Calculated properties

At the GGA-PBE level, brookite TiO2 shows a calculated lowest direct band-gap energy E_dir of 2.352 eV. In experiments on it, the band gap is 3.2 eV (brookite, approximate). According to LDA, h-BN (+1.6% uniaxial strain along [11-20]) has a mean atomic volume of 9 A^3/atom. Experiment gives unstrained BN (P63/mmc) a volume of 9.04 Å³/atom (diffraction). According to GGA-PBE, Pd2CaSi2 (I4/mmm, tetragonal) (on the lattice of YPd2Si2) has a calculated E_gap of 0.0 eV. According to SevenNet-0 (machine-learned potential), ordered Zn0.5Hg0.5S (P-4m2, tetragonal) (-0.75% uniaxial strain along [100]) has a mean atomic volume of 23 A^3/atom. According to WC, In3ScO6 (R3, rhombohedral) (+3% biaxial strain in the (0001) plane, other dimensions held) has an E_strained − E_unstrained of 28.76 meV atom⁻¹ and a direction-averaged in-plane stress σip (positive for tension) of 11.24 GPa. According to GGA-PBE, Ni2In-type InCu2 has a ρ_calc of 8.606 g/cc, an average nearest-neighbor distance ⟨dNN⟩ of 2.620 Å, a lattice parameter a of 4.471 Å, a lattice parameter c of 5.393 Å and a mean first-shell distance ⟨R⟩ for the Cu site of 2.838 Å. As measured, it has a = 4.278, c = 5.249 Å (Ni2In type). According to GGA-PBEsol, Cu4OS (P-43m, cubic) (+2% uniaxial strain along [111]) (remark: doubtful) has a mean electronic dielectric constant ε∞ of 9.969 and an orientationally averaged refractive index in the long-wavelength limit of 3.157. At the MACE-MPA-0 (machine-learned potential) level, cubic PbHfO3 (Pm-3m) (started as Pm-3m) shows a mean atomic volume of 14 A^3/atom. Measurements on PbHfO3 (Pbam) find a volume of 14.10 Å³/atom (100 K, diffraction). According to GGA-PBE, ordered Mg0.5Zn0.5Se (P3m1, trigonal) (+1.5% uniaxial strain along [11-20]) has a lattice parameter a of 4.143 Å, a lattice parameter c of 6.765 Å, a ρ_calc of 4.047 g/cc, an average nearest-neighbor distance ⟨dNN⟩ of 2.513 Å, a shortest bond length from Zn to its first coordination sphere of 2.487 Å and a longest center-to-vertex distance in the Zn coordination polyhedron of 2.536 Å. At the GGA-PBE level, TiMoC (I-4m2) (-1% biaxial strain in the (001) plane) shows a mean density of states in a window of roughly ±0.2 eV centred on EF of 0.611 states/eV per atom, an E_strained − E_unstrained of 3.814 meV atom⁻¹ and a direction-averaged in-plane stress σip (positive for tension) of -4.592 GPa. At the GGA-PBE level, beta-PbF2 shows a mean atomic volume of 18 A^3/atom. In the lab, it shows a volume of 18.02 Å³/atom (diffraction). At the GGA-PBE level, In2GaAlN4 (Pm) (+2% biaxial strain in the (010) plane) shows a calculated E_gap of 0.5 eV. According to r²SCAN, L12 Nb3Si (remark: without LO-TO splitting) has a highest phonon wavenumber at q = 0 (without LO–TO splitting) of 292 cm^-1. According to GGA-PBEsol, Fe4CdZnO8 (F-43m, cubic) (remark: not the ground state) has a net spin moment of 1.2 μ_B/atom. According to LDA (VWN), a free-standing 2D crystal of NiO has a net spin moment of 0.5 μ_B/atom. At the LDA (VWN) level, Janus SnSSe (P3m1) (-1.5% biaxial strain in the (0001) plane) shows an electron effective mass m* of 0.30 mₑ.